{"formula": "Ir4SeS3F4", "sg": "R3m, #160", "xc": "r2SCAN+D3(BJ)", "mean atomic volume [Å3/atom]": 16.2}
{"formula": "Zr3Zn", "sg": "Pmm2, #25", "xc": "MS1", "mean atomic volume [Å3/atom]": 20.9}
{"formula": "Rh3Nb2W", "sg": "P4/mmm, #123", "xc": "r²SCAN", "mean atomic volume [Å3/atom]": 15.3}
{"formula": "rock-salt InAs", "sg": "Fm-3m", "case": "-2% biaxial strain in the (001) plane", "xc": "r2SCAN+SOC", "mean atomic volume [Å3/atom]": 22.2, "lab value": "unstrained InAs (F-43m): volume 27.79 Å³/atom (diffraction)"}
{"formula": "SrPtWO6", "sg": "P312", "xc": "r²SCAN", "mean atomic volume [Å3/atom]": 14.1}
{"formula": "CdMg3S4", "sg": "R3m", "case": "at 0.5 GPa", "xc": "r²SCAN", "mean atomic volume [Å3/atom]": 23.2}
{"formula": "Zn2BeTe3", "sg": "P3m1, #156", "xc": "r2SCAN+SOC", "mean atomic volume [Å3/atom]": 26.6}
{"formula": "CrV4", "sg": "R-3m, #166", "case": "at p = 12 GPa", "xc": "rev-vdW-DF2", "mean atomic volume [Å3/atom]": 12.1}
{"formula": "ZnRuZrSc", "sg": "F-43m, #216", "xc": "MACE-MPA-0 (machine-learned potential)", "mean atomic volume [Å3/atom]": 17.7}
{"formula": "NiMg2O3", "sg": "P-3m1, #164", "xc": "HSE03", "mean atomic volume [Å3/atom]": 9.2}
{"formula": "1T-ZrTe2", "sg": "P-3m1, #164", "case": "under uniaxial strain of +2% in the [11-20] direction", "xc": "LDA", "mean atomic volume [Å3/atom]": 28.9}
{"formula": "GeO2", "sg": "Pbca", "xc": "PET-MAD-S 1.6 (machine-learned potential)", "mean atomic volume [Å3/atom]": 9.7, "lab value": "GeO2 (P42/mnm): volume 9.20 Å³/atom (diffraction)"}